First-principles data

crystal	symmetry	system	method	remark	volume [Å³/atom]	experiment
RhPt2Ga2	P-3m1	-	r²SCAN	-	15	-
YZrNb2Ge2	P4mm, tetragonal	-	BEEF-vdW	-	20	-
Rb2PdH6	Fm-3m, cubic	-	PET-OMAD-S (machine-learned potential)	-	17	-
Cu2ZnSnS2Se2	Fmm2, orthorhombic	-	r²SCAN	-	21	-
NaCl-type CdS	-	+3% [001] uniaxial strain	PBEsol+D3(BJ)	-	19	unstrained CdS (F-43m): volume 24.81 Å³/atom (diffraction)
K2RbScI6	R3	-	r²SCAN	-	47	-
Tl2PdCl3Br	Amm2	-	r²SCAN+SOC	-	32	-
Ta3VMo2	P4/mmm, tetragonal	-	SCAN	-	16	-
La3Au3SbAs2H3	R3, rhombohedral	-	vdW-DF2	-	22	-
Mn3Co	Pm-3m, cubic	-	r²SCAN	doubtful: a missing or small moment may come from starting with too little spin, or none	10	-
LuTaS4	C2/c, monoclinic	-	optB88-vdW	-	21	-
Mg3Hf3NiPd5	Cmm2	-	PET-MAD-S 1.6 (machine-learned potential)	-	17	-
MgCdS2	P4/mmm	-	optB88-vdW	-	20	-
WSnS2Se2	P-6m2, hexagonal	-	HSE06+D3(BJ)	-	20	-
wurtzite CdO	-	optimized starting from the Cmc2_1 phase	SevenNet-0 (machine-learned potential)	-	17	CdO (Fm-3m): volume 12.95 Å³/atom (diffraction)
Ba2CaB2SeS5	Cm, monoclinic	-	PBEsol	-	24	-
ZnGa2STe2Se	P1, triclinic	-0.8% (100) biaxial strain	rev-vdW-DF2	-	27	-
Sc4TiO8	C2/m, monoclinic	-	rigid-ion Morse (force field)	doubtful: it relaxed to a cell whose proportions differ from the given one's by over 8%	13	-
Sn2CuIn	P4/mmm, tetragonal	-	r²SCAN	-	23	-
ScAl4As5	I-4	-	r²SCAN	-	24	-
Li5PS	P4/mmm	-	PET-OMat-S (machine-learned potential)	-	14	-
SrCaF4	P4/mmm	1 + 1 superlattice	LDA	-	14	-
CaFeOTe	P2_1/m, monoclinic	-	r²SCAN+rVV10	-	20	-
CsLiCdSe2	I-4m2	-	r²SCAN	-	29	-